Ca2MgY (space group P4mm) by r2SCAN meta-GGA -> maximum spin moment within an atomic sphere 0.27 Bohr magnetons
Li4MnO6Sb (space group C2) by r2SCAN+U -> maximum spin moment within an atomic sphere 3.34 Bohr magnetons
Al4FeZr (space group Pmma) by r2SCAN meta-GGA -> maximum spin moment within an atomic sphere 1.05 Bohr magnetons
Sr2LaCu2GaO7 (space group Ima2) by r2SCAN meta-GGA -> maximum spin moment within an atomic sphere 0.51 Bohr magnetons, average spin splitting in the highest 1 eV of occupied states 0.004 eV, average spin splitting within 1 eV above the conduction band minimum 0.002 eV, total energy of the lowest non-AM ordering minus that of the lowest AM ordering 0.0 meV per magnetic atom
Ag3NiBr8 (space group C2/m) by r2SCAN+U+rVV10 -> maximum spin moment within an atomic sphere 1.64 Bohr magnetons
Br5KMnZn (space group C2/c) by r2SCAN+U+rVV10 -> maximum spin moment within an atomic sphere 4.50 Bohr magnetons, total energy of the lowest non-AM ordering minus that of the lowest AM ordering -0.5 meV per magnetic atom
Li4FeIrO6 (space group C2) by r2SCAN+U -> maximum spin moment within an atomic sphere 3.93 Bohr magnetons
CrHfP (space group Pnma) by r2SCAN meta-GGA -> maximum spin moment within an atomic sphere 2.40 Bohr magnetons, total energy of the lowest non-AM ordering minus that of the lowest AM ordering -206 meV per magnetic atom
AlCo2Zr2 (space group P4/mbm) by r2SCAN meta-GGA -> maximum spin moment within an atomic sphere 1.27 Bohr magnetons, average spin splitting in the highest 1 eV of occupied states 0.056 eV, average spin splitting within 1 eV above the conduction band minimum 0.074 eV, maximum spin polarisation of the current 7 %, total energy of the lowest non-AM ordering minus that of the lowest AM ordering 12 meV per magnetic atom
NiV2O6·4H2O (space group C2/c) by r2SCAN+U -> maximum spin moment within an atomic sphere 1.71 Bohr magnetons, average spin splitting in the highest 1 eV of occupied states 0.025 eV, average spin splitting within 1 eV above the conduction band minimum 0.018 eV, total energy of the lowest non-AM ordering minus that of the lowest AM ordering -0.1 meV per magnetic atom
CaLa4Y15 (space group P4/mmm) by r2SCAN meta-GGA -> maximum spin moment within an atomic sphere 0.72 Bohr magnetons
O4ScVZn (space group C2/m) by r2SCAN+U -> maximum spin moment within an atomic sphere 1.51 Bohr magnetons, total energy of the lowest non-AM ordering minus that of the lowest AM ordering -9.5 meV per magnetic atom
Y4FeB14 (space group P4/mnc) by r2SCAN meta-GGA -> maximum spin moment within an atomic sphere 0.60 Bohr magnetons, total energy of the lowest non-AM ordering minus that of the lowest AM ordering -24 meV per magnetic atom
CrFSe2Si (space group P4/mmm) by r2SCAN meta-GGA -> maximum spin moment within an atomic sphere 4.12 Bohr magnetons
CsVSbI6 (space group P312) by r2SCAN+U+rVV10 -> maximum spin moment within an atomic sphere 2.68 Bohr magnetons
Cr2FeC2 (space group Cmcm) by r2SCAN meta-GGA -> maximum spin moment within an atomic sphere 1.94 Bohr magnetons
CoSb3Ti5 (space group P63/mcm) by r2SCAN meta-GGA -> maximum spin moment within an atomic sphere 1.46 Bohr magnetons, average spin splitting in the highest 1 eV of occupied states 0.064 eV, average spin splitting within 1 eV above the conduction band minimum 0.057 eV, maximum spin polarisation of the current 0.0 %
Cu2GdO4Y (space group P-3m1) by r2SCAN meta-GGA -> maximum spin moment within an atomic sphere 6.85 Bohr magnetons
As2Ba5OP (space group Cmc21) by r2SCAN+rVV10 -> maximum spin moment within an atomic sphere 0.28 Bohr magnetons, total energy of the lowest non-AM ordering minus that of the lowest AM ordering -1.3 meV per magnetic atom
Ra2YbRuO6 (space group Fm-3m) by r2SCAN meta-GGA -> maximum spin moment within an atomic sphere 1.54 Bohr magnetons
C16H24Mn3N22O10 (space group P-1) by r2SCAN+rVV10 -> maximum spin moment within an atomic sphere 4.12 Bohr magnetons
I3Mn3O9Sb5 (space group P-1) by r2SCAN+U+rVV10 -> maximum spin moment within an atomic sphere 4.15 Bohr magnetons
Sr2CuRh3O8 (space group Cm) by r2SCAN+U -> maximum spin moment within an atomic sphere 0.53 Bohr magnetons
CaCoO6Si2 (space group C2/c) by r2SCAN+U -> maximum spin moment within an atomic sphere 2.63 Bohr magnetons [observed: ordered moment = 3.3 μB (for Co, neutron powder diffraction)]